{"formula": "Ga3AlP4", "sg": "P-43m", "xc": "GGA-PBEsol", "mean atomic volume [Å³ per atom]": 20.2}
{"formula": "Cr2CaAs2", "sg": "P-3m1, trigonal", "xc": "HSE", "remark": "not the ground state", "mean atomic volume [Å³ per atom]": 21.8}
{"formula": "HfZrNiSi3", "sg": "Amm2", "xc": "DFT-LDA", "mean atomic volume [Å³ per atom]": 15.6}
{"formula": "cubic TaCsO3", "xc": "GGA-PBEsol", "mean atomic volume [Å³ per atom]": 13.7}
{"formula": "GaBP2", "sg": "P3m1, trigonal", "case": "uniaxial [1-100] strain of -1%", "xc": "r²SCAN", "mean atomic volume [Å³ per atom]": 15.7}
{"formula": "roquesite (InCuS2)", "case": "at p = 4.5 GPa", "xc": "r²SCAN", "mean atomic volume [Å³ per atom]": 20.1, "experiment": "InCuS2 (I-42d) at ambient pressure: volume = 21.22 Å³/atom (diffraction)"}
{"formula": "RhYC2", "sg": "Amm2, orthorhombic", "case": "uniaxial [010] strain of -1%", "xc": "HSE", "mean atomic volume [Å³ per atom]": 13.2}
{"formula": "TiSi2C3", "sg": "I-4m2", "case": "+1.5% uniaxial strain along [001]", "xc": "r²SCAN", "mean atomic volume [Å³ per atom]": 11.3}
{"formula": "Zn2GeSiSbAs3", "sg": "P1", "xc": "HSE", "mean atomic volume [Å³ per atom]": 23.6}
{"formula": "V2BiYO8", "sg": "I-4m2, tetragonal", "xc": "DFT-LDA", "mean atomic volume [Å³ per atom]": 13.4}
{"formula": "Cd2Zn2Se3Te", "sg": "C2", "xc": "Stillinger-Weber (force field)", "mean atomic volume [Å³ per atom]": 26.6}
{"formula": "In3Mg", "sg": "Pm-3m, cubic", "xc": "MACE-MPA-0 (machine-learned potential)", "mean atomic volume [Å³ per atom]": 25.1}
{"formula": "MgCa2O3", "sg": "P-3m1, trigonal", "xc": "PBEsol+D3(BJ)", "mean atomic volume [Å³ per atom]": 11.9}
{"formula": "RbCsSbF5", "sg": "Amm2, orthorhombic", "case": "+0.8% (100) biaxial strain", "xc": "optB88-vdW", "mean atomic volume [Å³ per atom]": 20.5}
{"formula": "SnGe3S2Se2", "sg": "R3m, rhombohedral", "case": "-1% (0001) biaxial strain", "xc": "GGA-PBEsol", "mean atomic volume [Å³ per atom]": 21.5}
{"formula": "PdKCsICl3", "sg": "Pm, monoclinic", "xc": "HSE", "mean atomic volume [Å³ per atom]": 37.1}
{"formula": "CdBa2", "sg": "C2/m, monoclinic", "xc": "HSE", "mean atomic volume [Å³ per atom]": 48.1, "experiment": "CdBa2 (I4/mmm): volume = 46.23 Å³/atom (diffraction)"}
{"formula": "MgSr3N", "sg": "Pm-3m, cubic", "xc": "optB88-vdW", "mean atomic volume [Å³ per atom]": 30.5}
{"formula": "AgPtSrGe2", "sg": "I-4m2, tetragonal", "xc": "HSE", "mean atomic volume [Å³ per atom]": 20.6}
{"formula": "Ga2VTa", "sg": "Amm2, orthorhombic", "case": "+0.8% (001) biaxial strain", "xc": "MS-PBEl", "mean atomic volume [Å³ per atom]": 15.4}
{"formula": "PbRb4P2", "sg": "R-3m, rhombohedral", "xc": "DFT-LDA", "mean atomic volume [Å³ per atom]": 39.3}
{"formula": "Hf3MoGa2", "sg": "P2/m", "xc": "BEEF-vdW", "mean atomic volume [Å³ per atom]": 18.4}
{"formula": "GeClF", "sg": "Pnma, orthorhombic", "xc": "r2SCAN+rVV10", "mean atomic volume [Å³ per atom]": 19.1}
{"formula": "CoPdO2 delafossite", "xc": "DFT-LDA", "mean atomic volume [Å³ per atom]": 9.8}